1. K3Cu3Th2S7 in Cmcm: PBE volume 24 Å^3/atom; vs observed: K3Cu3Th2S7 (Pbcn): volume = 23.32 Å³/atom (273 K, diffraction)
2. NaGe3P3 in Pmc21: HSE06 cell length a 3.624 angstrom, unit cell dimension b 8.465 angstrom, cell parameter along the c axis 10.459 angstrom; vs observed: a = 3.628, b = 8.407, c = 10.332 Å (93 K, diffraction, on the paper's own axes)
3. stibnite Sb2S3 in Pnma: OFR2 volume 25 Å^3/atom; vs observed: volume = 24.25 Å³/atom (173 K, diffraction)
4. hexagonal Laves phase ScFe2 in P63/mmc: RPBE volume 15 Å^3/atom; vs observed: ScFe2 (Fd-3m): volume = 14.53 Å³/atom (diffraction)
5. Ti3GeC2 in P63/mmc: vdW-DF2 formation enthalpy -0.7 eV atom⁻¹
6. titanium nitride (TiN): rVV10 C33 561 GPa, C44 158 GPa, C66 158 GPa; vs observed: C44 = 163 GPa (cubic)
7. lithium tungstate-I: B3LYP cell length a 14.486 angstrom, cell parameter along the c axis 9.650 angstrom; vs observed: a = 14.361 Å (trigonal, 300 K, powder XRD)
8. Fe2Ge3 in P-4c2: optB88-vdW magnetization M 0.0 μ_B/atom
9. Cs3Nb2AsSe11 in Cc: PBE0 formation enthalpy -0.9 eV atom⁻¹
10. CeCoIn5 in P4/mmm: r²SCAN0 Ce spin magnetic moment ms 1.07 Bohr magnetons, Co spin magnetic moment ms 2.16 Bohr magnetons
11. ZrSnS3 in Pnma: PBEsol, harmonic, on the crystal relaxed again in that (remark: without LO-TO splitting) maximum zone-center phonon frequency (no LO-TO splitting) 331 cm^-1; vs observed: highest zone-centre phonon = 331.5 cm⁻¹ (single crystal, 5 K, Raman)
12. triclinic CuWO4 in P-1: PBEsol, Reuss's bound, as under hydrostatic pressure bulk modulus 67 GPa; vs observed: bulk modulus = 139 GPa (triclinic cuproscheelite, high-pressure powder x-ray diffraction)